Computed values

| crystal | space group | case | theory | remark | result | experiment |
|---|---|---|---|---|---|---|
| Ti$_{6}$Co$_{16}$SiAs$_{6}$ | Fm$\bar{3}$m, #225 | - | GGA-PBE | - | calculated band gap on the k-point mesh, which may exceed the true gap (0 if below 0.1 eV) 0.00 eV | - |
| TiN | - | +2% uniaxial strain along [001], other dimensions held | PET-OMat-S (machine-learned potential) | without LO-TO splitting | highest optical phonon frequency at Γ 483 1/cm | - |
| zinc-blende BP | F-43m | +1.5% uniaxial strain along [111] | HSE06@PBE | - | calculated bandgap energy 1.96 eV | unstrained BP (zinc blende, F-43m): band gap = 2.0 eV |
| Mn3RhN | Pm-3m | - | GGA-PBE | doubtful: a missing or small moment may come from starting with too little spin, or none | formation energy per atom -0.13 eV/atom | - |
| MgB$_{2}$C$_{2}$ | Pnnm, #58 | - | rSCAN | - | calculated bandgap energy 1.58 eV | - |
| PtPdTe$_{4}$ | P2$_{1}$/c, #14 | -2.4% uniaxial strain along [001] | GGA-PBEsol | - | ΔE vs. the undeformed cell 3.572 meV/atom; applied uniaxial stress (σ > 0 for tension) -1.986 GPa | - |
| B2 NiAl | Pm$\bar{3}$m, #221 | - | LDA | - | V/N 11.4 Å³ per atom | volume = 11.96 Å³/atom (diffraction) |
| lonsdaleite-type Sn | - | - | GFN1-xTB (tight binding) | - | lowest optical-branch frequency at the BZ center (negative for an imaginary mode) 22.20 1/cm | - |
| GaAlN$_{2}$ | P3m1, #156 | +2% biaxial strain in the (0001) plane | WC | - | calculated E$_{g}$^dir 2.360 eV | - |
| SrTiO$_{3}$ | Amm2, #38 | +3% uniaxial strain along [001] | GGA-PBE | - | static dielectric constant κ 64.7 | unstrained SrTiO3 (Pm-3m): static permittivity = 300 (microwave) |
| CO$_{2}$ | P6$_{2}$22, #180 | - | GGA-PBEsol | - | calculated bandgap energy 6.27 eV | - |
| PbTiBr6 | - | sheet, +0.8% uniaxial strain along a shortest lattice vector | LDA | doubtful | electron effective mass 2.30 m_0 | - |